## In3GaSe4 (P3m1), +1.5% uniaxial strain along [1-100]
PBE+D3(BJ) results
lattice constant a: 4.003 Å
lattice constant c: 16.54 Å
density: 5.332 g/cm³
mean distance to the nearest neighbour: 2.619 Å
shortest distance from Ga to its first shell of neighbours: 2.540 Å
longest distance from Ga to its first shell of neighbours: 2.628 Å

## trigonal ordered W0.5Mo0.5SSe (P3m1), under biaxial strain of -3% in the (0001) plane
PBE+D3(BJ) results
lattice constant a: 3.117 Å
lattice constant c: 12.55 Å
density: 7.894 g/cm³
mean distance to the nearest neighbour: 2.430 Å
shortest distance from Mo to its first shell of neighbours: 2.383 Å
longest distance from Mo to its first shell of neighbours: 2.508 Å

## tetragonal TiV4Si3 (I4/mcm), under biaxial strain of +1.2% in the (001) plane
DFT-r2SCAN results
lattice constant a: 9.622 Å
lattice constant c: 4.651 Å
density: 5.181 g/cm³
mean distance to the nearest neighbour: 2.466 Å
shortest distance from Si to its first shell of neighbours: 2.326 Å
longest distance from Si to its first shell of neighbours: 2.727 Å

## monoclinic ordered Hf0.5Zr0.5Br2Cl2 (P2), under uniaxial strain of -1.5% in the [100] direction
PBE+D3(BJ) results
lattice constant a: 6.242 Å
lattice constant b: 7.706 Å
lattice constant c: 6.423 Å
density: 4.072 g/cm³
mean distance to the nearest neighbour: 2.462 Å
shortest distance from Cl to its first shell of neighbours: 2.315 Å

## cubic Cr3Ga (Pm-3n)
DFT-PBEsol results
lattice constant a: 4.535 Å
density: 8.038 g/cm³
mean distance to the nearest neighbour: 2.334 Å
experiment: a = 4.645 Å (Cr3Si type)

## trigonal ordered ZnS0.5Se0.5 (P3m1), at 0.5 gigapascals
DFT-PBEsol results
lattice constant a: 3.872 Å
lattice constant c: 6.366 Å
density: 4.858 g/cm³
mean distance to the nearest neighbour: 2.347 Å
shortest distance from Zn to its first shell of neighbours: 2.316 Å
longest distance from Zn to its first shell of neighbours: 2.440 Å

## trigonal MgGeNP (P3m1)
DFT-PBEsol results
lattice constant a: 3.557 Å
lattice constant c: 6.104 Å
density: 3.522 g/cm³
mean distance to the nearest neighbour: 2.018 Å
shortest distance from P to its first shell of neighbours: 2.334 Å
longest distance from P to its first shell of neighbours: 2.334 Å

## monoclinic TiWNi4 (C2/m), under biaxial strain of -1% in the (010) plane
DFT-PBE results
lattice constant a: 8.476 Å
lattice constant b: 2.784 Å
lattice constant c: 6.851 Å
density: 10.47 g/cm³
mean distance to the nearest neighbour: 2.548 Å
shortest distance from W to its first shell of neighbours: 2.561 Å

## hexagonal ordered Hf0.25Zr0.75 (P63/mmc), under biaxial strain of -0.8% in the (0001) plane
DFT-PBEsol results
lattice constant a: 6.303 Å
lattice constant c: 5.122 Å
density: 8.520 g/cm³
mean distance to the nearest neighbour: 3.138 Å
shortest distance from Zr to its first shell of neighbours: 3.138 Å
longest distance from Zr to its first shell of neighbours: 3.162 Å

## orthorhombic ordered Hf0.75Zr0.25N (Imm2), under uniaxial strain of -1% in the [010] direction
DFT-r2SCAN results
lattice constant a: 3.153 Å
lattice constant b: 10.75 Å
lattice constant c: 5.462 Å
density: 12.24 g/cm³
mean distance to the nearest neighbour: 2.251 Å
shortest distance from Hf to its first shell of neighbours: 2.244 Å

## rhombohedral Hf2Zr2CN2 (R3m), under biaxial strain of -0.75% in the (0001) plane
DFT-PBEsol results
lattice constant a: 3.191 Å
lattice constant c: 31.89 Å
density: 10.26 g/cm³
mean distance to the nearest neighbour: 2.246 Å
shortest distance from N to its first shell of neighbours: 2.229 Å
longest distance from N to its first shell of neighbours: 2.309 Å

## monoclinic ordered Hf0.5Zr0.5S2 (C2/m)
rev-vdW-DF2 results
lattice constant a: 13.23 Å
lattice constant b: 3.633 Å
lattice constant c: 6.293 Å
density: 4.970 g/cm³
mean distance to the nearest neighbour: 2.546 Å
β of the conventional cell: 118.4 °

## orthorhombic ordered MoGe0.5Si1.5 (Amm2), under uniaxial strain of -0.8% in the [100] direction
DFT-r2SCAN results
lattice constant a: 4.535 Å
lattice constant b: 4.579 Å
lattice constant c: 7.924 Å
density: 7.039 g/cm³
mean distance to the nearest neighbour: 2.597 Å
shortest distance from Mo to its first shell of neighbours: 2.601 Å

## trigonal In4AlGaSb6 (P3m1), under biaxial strain of -0.8% in the (0001) plane
DFT-PBE results
lattice constant a: 4.567 Å
lattice constant c: 45.15 Å
density: 5.238 g/cm³
mean distance to the nearest neighbour: 2.774 Å
shortest distance from Ga to its first shell of neighbours: 2.700 Å
longest distance from Ga to its first shell of neighbours: 2.754 Å

## cubic KNaO (F-43m), at 5 gigapascals
DFT-PBE results
lattice constant a: 5.875 Å
density: 2.557 g/cm³
mean distance to the nearest neighbour: 2.544 Å
shortest distance from Na to its first shell of neighbours: 2.544 Å
longest distance from Na to its first shell of neighbours: 2.544 Å
change in volume: -10.90 %

## tetragonal K2HgO2 (I4/mmm), under biaxial strain of -2% in the (110) plane
DFT-PBEsol results
lattice constant a: 3.863 Å
lattice constant c: 13.59 Å
density: 5.093 g/cm³
mean distance to the nearest neighbour: 2.191 Å
shortest distance from K to its first shell of neighbours: 2.546 Å
longest distance from K to its first shell of neighbours: 2.796 Å
experiment: unstrained K2HgO2 (I4/mmm): a = 3.928, c = 13.88 Å (diffraction)

## trigonal Bi2SbSe3 (P3m1), under biaxial strain of +2% in the (0001) plane
PBE+D3(BJ) results
lattice constant a: 4.265 Å
lattice constant c: 21.94 Å
density: 7.462 g/cm³
mean distance to the nearest neighbour: 2.927 Å
shortest distance from Bi to its first shell of neighbours: 2.888 Å
longest distance from Bi to its first shell of neighbours: 3.088 Å

## monoclinic CuGaW2O8 (P2), under biaxial strain of +1% in the (010) plane
DFT-PBE results
lattice constant a: 4.715 Å
lattice constant b: 5.672 Å
lattice constant c: 5.042 Å
density: 7.747 g/cm³
mean distance to the nearest neighbour: 1.908 Å
shortest distance from Ga to its first shell of neighbours: 1.999 Å

## GaInAsSb (R3m), +1.5% uniaxial strain along [0001]
DFT (LDA) results
lattice constant a: 4.264 Å
lattice constant c: 21.25 Å
density: 5.676 g/cm³
mean distance to the nearest neighbour: 2.535 Å
shortest distance from In to its first shell of neighbours: 2.624 Å
longest distance from In to its first shell of neighbours: 2.821 Å

## rhombohedral ZnSnO3 (R32)
DFT-PBE results
lattice constant a: 5.346 Å
lattice constant c: 14.42 Å
density: 6.478 g/cm³
mean distance to the nearest neighbour: 2.056 Å
shortest distance from Sn to another atom: 2.061 Å

## tetragonal ordered ZrGe0.5Si0.5O4 (I-4), under biaxial strain of -2% in the (001) plane
DFT-PBEsol results
lattice constant a: 4.702 Å
lattice constant c: 10.69 Å
density: 5.775 g/cm³
mean distance to the nearest neighbour: 1.769 Å
shortest distance from O to its first shell of neighbours: 1.651 Å
longest distance from O to its first shell of neighbours: 1.755 Å

## rock-salt MgS, at 2.5 gigapascals
DFT-PBE results
lattice constant a: 5.169 Å
density: 2.711 g/cm³
mean distance to the nearest neighbour: 2.585 Å
shortest distance from Mg to its first shell of neighbours: 2.585 Å
longest distance from Mg to its first shell of neighbours: 2.585 Å
change in volume: -3.091 %
experiment: MgS (Fm-3m) at ambient pressure: a = 5.2 Å (298 K, X-ray powder diffraction), density = 2.68 g/cm³ (pycnometry)

## monoclinic Fe3Li3Se4 (Cm)
DFT-PBEsol results
lattice constant a: 9.892 Å
lattice constant b: 9.421 Å
lattice constant c: 3.768 Å
density: 4.774 g/cm³
mean distance to the nearest neighbour: 2.412 Å
β of the conventional cell: 92.58 °

## Rb2KNiO3 (P21/c)
PBE+U results
lattice constant a: 7.504 Å
lattice constant b: 6.861 Å
lattice constant c: 10.82 Å
β of the conventional cell: 95.00 °

## tetragonal ordered Ga0.6Al0.4N (I-4m2)
DFT-PBE results
lattice constant a: 3.179 Å
lattice constant c: 22.42 Å
density: 4.884 g/cm³
mean distance to the nearest neighbour: 1.938 Å
shortest distance from Al to its first shell of neighbours: 1.912 Å
longest distance from Al to its first shell of neighbours: 1.919 Å

## orthorhombic AgAl (Pmmn), under biaxial strain of +2.4% in the (010) plane
DFT-PBE results
lattice constant a: 3.174 Å
lattice constant b: 3.798 Å
lattice constant c: 5.662 Å
density: 6.561 g/cm³
mean distance to the nearest neighbour: 2.772 Å
shortest distance from Ag to its first shell of neighbours: 2.772 Å

## Au10InBi (C2), -0.5% biaxial strain in the (100) plane
DFT-PBEsol results
lattice constant a: 10.16 Å
lattice constant b: 5.007 Å
lattice constant c: 9.060 Å
density: 17.34 g/cm³
mean distance to the nearest neighbour: 2.870 Å
shortest distance from In to its first shell of neighbours: 2.880 Å

## rhombohedral HfZnO3 (R32)
DFT-PBEsol results
lattice constant a: 5.256 Å
lattice constant c: 14.52 Å
density: 8.369 g/cm³
mean distance to the nearest neighbour: 2.025 Å
shortest distance from Hf to its first shell of neighbours: 2.030 Å
longest distance from Hf to its first shell of neighbours: 2.159 Å

## rhombohedral MnS (R-3m), under biaxial strain of -2.25% in the (0001) plane
DFT-PBE results
lattice constant a: 3.558 Å
lattice constant c: 8.998 Å
density: 4.394 g/cm³
mean distance to the nearest neighbour: 2.543 Å
shortest distance from Mn to its first shell of neighbours: 2.543 Å
longest distance from Mn to its first shell of neighbours: 2.543 Å
experiment: unstrained MnS (alabandite, Fm-3m): density = 4.055 g/cm³ (at STP)

## monoclinic ordered InTe0.5Se0.25S0.25 (Pm)
DFT-PBE results
lattice constant a: 5.072 Å
lattice constant b: 4.289 Å
lattice constant c: 11.26 Å
density: 5.595 g/cm³
mean distance to the nearest neighbour: 2.728 Å
β of the conventional cell: 90.81 °

## SnO (Pmn21), -1% uniaxial strain along [001]
PBE+D3(BJ) results
lattice constant a: 3.352 Å
lattice constant b: 5.734 Å
density: 6.009 g/cm³
mean distance to the nearest neighbour: 2.150 Å
shortest distance from O to its first shell of neighbours: 2.150 Å
longest distance from O to its first shell of neighbours: 2.165 Å
experiment: unstrained SnO (tetragonal, P4/nmm): density = 6.45 g/cm³ (298 K)

## trigonal Cd2Ga2O5 (P-3m1), at 4 gigapascals
rev-vdW-DF2 results
lattice constant a: 3.096 Å
lattice constant c: 12.33 Å
density: 7.207 g/cm³
mean distance to the nearest neighbour: 2.119 Å